{"formula": "Co₂NiAl₆", "sg": "P3̄m1", "xc": "PET-OMat-S (machine-learned potential)", "formation energy per atom [eV atom⁻¹]": -0.3}
{"formula": "Sn₃Ge₃N₈", "sg": "R3̄m", "xc": "DFT-PBE", "incompressibility [GPa]": 178}
{"formula": "ScTaAl₂", "sg": "Pmn2₁", "case": "+2% (001) biaxial strain", "xc": "LDA (VWN)", "electronic DOS in a window of about ±0.2 eV centered on the Fermi energy [states/eV per atom]": 0.647}
{"formula": "Cs₂NaInCl₆", "sg": "Fm3̄m", "xc": "DFT-PBE", "calculated smallest direct gap [eV]": 3.200, "experimental value": "optical gap = 4.9 eV (powder, UV-vis absorption)"}
{"formula": "WMoSSe₃", "sg": "P3m1", "case": "+3% (0001) biaxial strain", "xc": "PBE+D3(BJ)", "remark": "doubtful: the gap is so narrow that the bands may be inverted", "conduction-band effective mass [mₑ]": 0.66}
{"formula": "MnZnSe₂", "sg": "R3m", "xc": "DFT-HSE06", "remark": "not the ground state", "largest atomic spin magnetic moment [μ_B]": 4.423}
{"formula": "CuAu-ordered InGaSb₂", "sg": "P4̄m2", "case": "+2.4% [100] uniaxial strain, lateral dimensions fixed", "xc": "DFT-PBE", "minimum optical phonon frequency ω_min at the Γ point (imaginary modes negative) [cm-1]": 47.99}
{"formula": "BaSnHf₂O₆", "sg": "Pmm2", "xc": "PBE0@PBE", "calculated smallest direct gap [eV]": 4.941}
{"formula": "SrCaF₄", "sg": "R3̄m", "case": "(0001)-plane biaxial strain: +3%, cell clamped out of plane", "xc": "DFT-PBEsol", "calculated smallest direct gap [eV]": 6.767}
{"formula": "Ba₂SrHf₃O₉", "sg": "Cmmm", "xc": "DFT-PBE", "volume [A^3/atom]": 15}
{"formula": "SnGeS₂", "sg": "Pmn2₁", "xc": "rev-vdW-DF2", "formation energy per atom [eV atom⁻¹]": -0.5}
{"formula": "KC₈", "sg": "Fddd", "xc": "rVV10", "remark": "doubtful: it includes the strain energy of another functional's geometry", "formation energy per atom [eV atom⁻¹]": -0.1, "experimental value": "formation enthalpy = -32.1 kJ/mol"}